Simulation summary

Crystal; Space group; System; Method; Remark; Result; measured
MgCdSSe; Pmm2; (010) in-plane biaxial strain of +1.6%; BLYP+D3; -; calculated lowest direct bandgap 1.811 eV; -
KRbS; P42/mmc; -; DSH; -; calculated lowest direct bandgap 4.420 eV; -
SiC; P3m1; (11-20) in-plane biaxial strain of -1.5%; GFN1-xTB (tight binding); -; calculated lowest direct bandgap 2.908 eV; unstrained SiC (3C, F-43m): smallest direct gap 6.0 eV (298 K)
GaAl3N3P; Cm; (010) in-plane biaxial strain of +3%; HISS; doubtful; calculated lowest direct bandgap 0.494 eV; -
Sr3SiO5; P-43m; -; DFT (PBEsol); -; calculated lowest direct bandgap 2.921 eV; -
BaBi2Al2O7; R32; (0001) in-plane biaxial strain of -1.5%; hybrid DFT (HSE06); -; "calculated lowest direct bandgap 4.777 eV; energy relative to the unstrained structure 3.629 meV atom⁻¹; average in-plane stress (tensile positive) -2.201 GPa"; -
GaAl2PAs2; Imm2; -; hybrid DFT (HSE06); -; calculated lowest direct bandgap 2.439 eV; -
SICl; P1; -; DD-RSH-CAM; -; calculated lowest direct bandgap 3.212 eV; -
ordered Si0.25Ge0.75O2; C2/m; -; rVV10; -; calculated lowest direct bandgap 2.362 eV; -
ordered Mg0.25Zn0.75S; P-43m; -; HISS+SOC; -; calculated lowest direct bandgap 4.097 eV; Mg0.25Zn0.75S (alloy, P63mc): band gap 3.95 eV (film, 300 K, optical transmission)
Sc4Al3N7; R3m; -; DFT (LDA); -; calculated lowest direct bandgap 1.263 eV; -
AgRhGeS4; Imma; on the lattice of AgRhSnS4; DFT (LDA); -; calculated lowest direct bandgap 0.627 eV; -
B2NSb; I-42d; -; hybrid DFT (HSE06); -; calculated lowest direct bandgap 2.561 eV; -
delafossite ScCuO2; R-3m; -; WC; -; calculated lowest direct bandgap 2.219 eV; optical gap 3.88 eV (3-layer polytype, powder, UV-vis absorption spectra)
Na2LiAsSe4; I-4; -; CAM-B3LYP; -; calculated lowest direct bandgap 4.741 eV; -
Na3AlGa2O6; C2/m; -; CAM-B3LYP; -; calculated lowest direct bandgap 9.038 eV; -
CdTiSO6; P312; -; B3LYP; -; "calculated lowest direct bandgap 4.173 eV; G_VRH 53.85 GPa; E_Hill 143.0 GPa; elastic stiffness coefficient c11 312.7 GPa; elastic stiffness coefficient c12 163.2 GPa; elastic stiffness coefficient c13 62.49 GPa"; -
K2Na2MgZn3P4; Fmm2; -; hybrid DFT (HSE06); -; calculated lowest direct bandgap 1.606 eV; -
MgGa2SnAs4; I-42m; -; hybrid DFT (HSE06); -; calculated lowest direct bandgap 1.119 eV; -
Mg5SSeTe3; R3m; uniaxially strained by -1.6% along [0001]; evGW0@r2SCAN; -; calculated lowest direct bandgap 3.327 eV; -
Bi2Sb4O8Se; P-1; on the lattice of Bi2Sb4O8S; DFT (r2SCAN); -; calculated lowest direct bandgap 2.112 eV; -
CaIn2O4; Cmcm; on the lattice of CaSc2O4; DFT (PBEsol); -; calculated lowest direct bandgap 2.284 eV; unstrained CaIn2O4 (Pnma): band gap 3.2 eV (powder, approximate, RuO2-loaded photocatalyst)
Al3PSb2; Imm2; (001) in-plane biaxial strain of +1.5%; DD-r2SCANH; -; calculated lowest direct bandgap 1.620 eV; -
AgCd2AlTe4; I-42m; pressure: 1.5 GPa; hybrid DFT (HSE06); -; calculated lowest direct bandgap 1.889 eV; -